{"formula": "Li₄ZrS₄ (lithium zirconium sulfide)", "sg": "I4̄2m", "xc": "HSE12s", "calculated smallest valence-to-conduction band gap at the same k-point [eV]": 4.374, "orientationally averaged effective hole mass (harmonic average) [mₑ]": 1.569}
{"formula": "intermetallic KNaBaSn", "sg": "F4̄3m", "xc": "hybrid DFT (HSE06)", "calculated smallest valence-to-conduction band gap at the same k-point [eV]": 1.171}
{"formula": "Fr₂BaSrF₆ (francium barium strontium fluoride)", "sg": "Fm3̄m", "xc": "DFT (r2SCAN)", "calculated smallest valence-to-conduction band gap at the same k-point [eV]": 6.313}
{"formula": "ScAgS₂ (scandium silver sulfide)", "sg": "P3m1", "xc": "HISS+SOC", "calculated smallest valence-to-conduction band gap at the same k-point [eV]": 3.604, "orientationally averaged effective hole mass (harmonic average) [mₑ]": 0.484}
{"formula": "normal spinel MgAl₂O₄", "case": "+2% uniaxial strain parallel to [110]", "xc": "DFT (LDA)", "calculated smallest valence-to-conduction band gap at the same k-point [eV]": 5.322}
{"formula": "CsRbTe₂ (cesium rubidium telluride)", "sg": "Pmc2₁", "case": "-2% (001) biaxial strain", "xc": "DD-r²SCANH", "calculated smallest valence-to-conduction band gap at the same k-point [eV]": 2.345}
{"formula": "CaPbF₆ (calcium lead fluoride)", "sg": "R3̄", "xc": "QSGW", "calculated smallest valence-to-conduction band gap at the same k-point [eV]": 9.819}
{"formula": "CdGaSbTe", "sg": "R3m", "case": "+2.25% biaxial (0001) strain at constant perpendicular cell length", "xc": "hybrid DFT (HSE06)", "calculated smallest valence-to-conduction band gap at the same k-point [eV]": 0.340, "elastic strain energy [meV per atom]": 10.22, "avg. in-plane stress (+ = tension) [GPa]": 2.252}
{"formula": "ZnGa₂GeN₄", "sg": "I4̄2m", "xc": "DD-r²SCANH+SOC", "calculated smallest valence-to-conduction band gap at the same k-point [eV]": 3.433, "observed": "ZnGa2GeN4 (alloy, P63mc): band gap 3.02 eV"}
{"formula": "Au2InAlS2Se2", "sg": "C2", "case": "-3% biaxial strain in the (010) plane, other dimensions held", "xc": "r²SCANh", "calculated smallest valence-to-conduction band gap at the same k-point [eV]": 2.902}
{"formula": "BaAgSi₂P₃", "sg": "P2₁/m", "xc": "HSEsol", "calculated smallest valence-to-conduction band gap at the same k-point [eV]": 2.267}
{"formula": "BeIn₂SnAs₂P₂", "sg": "C2", "case": "under an applied pressure of 1 GPa", "xc": "v2-sregTM", "calculated smallest valence-to-conduction band gap at the same k-point [eV]": 0.896}